DFT results

Formula, Symmetry, Functional, Result, measured
BaLi2GeO4, "I-42m, No. 121", HSE06+D3, calculated minimum vertical gap between the valence and conduction bands 5.84 eV; calculated electronic band gap E_g with SOC included 5.74 eV; ρ 4.79 g/cm³; energy relative to the most stable decomposition products 34 meV per atom, -
VGa2O4, "P4122, No. 91", HSE06, calculated minimum vertical gap between the valence and conduction bands 1.20 eV; ρ 5.81 g/cm³; energy relative to the most stable decomposition products 45 meV per atom, -
Ga2Sr3O6, "P21/c, No. 14", HSE06, calculated minimum vertical gap between the valence and conduction bands 4.90 eV, -
Cr3TlS5, "C2/m, No. 12", HSE06, calculated minimum vertical gap between the valence and conduction bands 2.00 eV, -
MgScCrS4, Imma, HSE06, calculated minimum vertical gap between the valence and conduction bands 2.67 eV, -
scheelite-type yttrium vanadate, -, r²SCANh, calculated minimum vertical gap between the valence and conduction bands 4.15 eV; ρ 4.81 g/cm³; energy relative to the most stable decomposition products 25 meV per atom, "YVO4 (I41/amd): band gap = 3.8 eV; YVO4 (zircon type, I41/amd): density = 4.25 g/cm³ (synthetic)"
Al3BC3, "P63cm, No. 185", HSE06, calculated minimum vertical gap between the valence and conduction bands 3.12 eV, -
Sn3Bi2Se6, "R-3m, No. 166", HSE06, calculated minimum vertical gap between the valence and conduction bands 0.43 eV, -
chalcopyrite magnesium germanium diarsenide, -, HSEsol, calculated minimum vertical gap between the valence and conduction bands 1.57 eV; calculated electronic band gap E_g with SOC included 1.51 eV; ρ 4.24 g/cm³; energy relative to the most stable decomposition products 12 meV per atom, -
ZrRb4Te4, "P42/nmc, No. 137", HSE06, calculated minimum vertical gap between the valence and conduction bands 3.06 eV; calculated electronic band gap E_g with SOC included 2.93 eV, -
Bi2GeTe4, R3m, HSE06+D3, calculated minimum vertical gap between the valence and conduction bands 0.44 eV; calculated electronic band gap E_g with SOC included 0.00 eV; ρ 7.63 g/cm³; energy relative to the most stable decomposition products 16 meV per atom, "Bi2GeTe4 (alloy, R-3m): band gap = 0.18 eV (10 K, photon-energy-dependent ARPES); Bi2GeTe4 (trigonal, R-3m): density = 7.512 g/cm³ (X-ray density)"
spinel mercury chromite, -, HSE06, calculated minimum vertical gap between the valence and conduction bands 3.12 eV; calculated electronic band gap E_g with SOC included 2.42 eV, -
Li3YS3, R-3, HSE06, calculated minimum vertical gap between the valence and conduction bands 4.31 eV; calculated electronic band gap E_g with SOC included 3.95 eV, -
BaLaInO4, Pca21, HSE06, calculated minimum vertical gap between the valence and conduction bands 4.16 eV, -
barium copper tin sulfide (BaCu2SnS4), "P3121, No. 152", HSE06, calculated minimum vertical gap between the valence and conduction bands 1.62 eV, band gap = 1.96 eV (powder)
Al3CuP2Se2, "P-4m2, No. 115", HSE06, calculated minimum vertical gap between the valence and conduction bands 1.92 eV; calculated electronic band gap E_g with SOC included 1.89 eV; ρ 3.57 g/cm³; energy relative to the most stable decomposition products 8 meV per atom, -
InCu2BSe4, "I-4, No. 82", HSE06, calculated minimum vertical gap between the valence and conduction bands 1.75 eV, -
KSbP2S6, P21, HSE06, calculated minimum vertical gap between the valence and conduction bands 3.11 eV; calculated electronic band gap E_g with SOC included 3.04 eV, "optical gap = 2.9 eV (give or take 0.1, at room temperature, by diffuse reflectance, on a powder), band gap = 2.9 eV (powder, 295 K, UV-vis diffuse reflectance)"
caesium aluminate (CsAlO2), "Fd-3m, No. 227", HSE06, calculated minimum vertical gap between the valence and conduction bands 6.23 eV, -
Al4CdSb4S, "Cm, No. 8", HSE06, calculated minimum vertical gap between the valence and conduction bands 0.10 eV; calculated electronic band gap E_g with SOC included 0.09 eV, -
KCu2VSe4, Ama2, HSE06, calculated minimum vertical gap between the valence and conduction bands 1.79 eV; calculated electronic band gap E_g with SOC included 1.74 eV, -
Ga6Ca5O14, "Cmc21, No. 36", HSE06, calculated minimum vertical gap between the valence and conduction bands 4.90 eV; ρ 4.10 g/cm³; energy relative to the most stable decomposition products -2 meV per atom, -
Zn3N2, Ia-3, r2SCAN, calculated minimum vertical gap between the valence and conduction bands 0.12 eV, "Zn3N2 (cubic anti-bixbyite, Ia-3): optical gap = 1.35 eV (film, optical transmittance and reflectance)"
cobalt diperchlorate (Co(ClO4)2), "R-3, No. 148", r2SCAN, calculated minimum vertical gap between the valence and conduction bands 1.92 eV, -